DFT results

## BeMg3S4 (I-42m)
LDA results
calculated smallest direct gap: 3.338 eV

## β-tridymite O2Si, +0.75% shear, axes [11-20] and [0001]
HSE06 results
calculated smallest direct gap: 7.186 eV
energy relative to the unstrained cell: 0.149 meV/atom
shear stress: 0.370 GPa
experiment: unstrained O2Si (P42/mnm): optical gap 8.75 eV (single crystal, 290 K, optical absorption threshold)

## GaSiTe3 (C2/m)
LDA results
calculated smallest direct gap: 0.220 eV

## NaO5PSn (C2/c)
HSE06 results
calculated smallest direct gap: 5.301 eV

## BeCd5S3Te3 (Cm), -3.6% (001) biaxial strain, out-of-plane dimension fixed
r2SCANh results
calculated smallest direct gap: 1.851 eV

## CaHfO6Pb2 (F-43m)
WC results
calculated smallest direct gap: 2.764 eV

## CaO3Pd (P63/mmc)
DD-r2SCANH results
calculated smallest direct gap: 3.715 eV

## C4H6N2Se4 (P-1), pressurized to 1 GPa
r2SCAN+D3(BJ) results
calculated smallest direct gap: 0.955 eV

## ordered PbS0.75Te0.25 (C2/m), -0.75% uniaxial deformation along [100]
PBEsol results
calculated smallest direct gap: 0.339 eV

## LuO6Sc2Y (P-3m1)
LDA results
calculated smallest direct gap: 3.010 eV

## GaAlSb2 (Cm)
PBE0@PBE results
calculated smallest direct gap: 1.521 eV

## CdKNaPSbZn (P3m1)
HSE06 results
calculated smallest direct gap: 0.921 eV
median energy of the optical transitions: 3.806 eV

## AsBaP2 (P-1)
r2SCAN results
calculated smallest direct gap: 1.061 eV

## B8 BaO, (10-10) in-plane biaxial strain of -1%
r2SCAN results
calculated smallest direct gap: 2.890 eV
experiment: unstrained BaO (NaCl type, Fm-3m): smallest direct gap 3.98 eV (single crystal, 2 K, direct gap at X point)

## C16H11IO (P1)
r2SCAN+rVV10 results
calculated smallest direct gap: 2.212 eV

## C15H10O2 (P-1), pressurized to 1.5 GPa
r2SCAN0 results
calculated smallest direct gap: 3.079 eV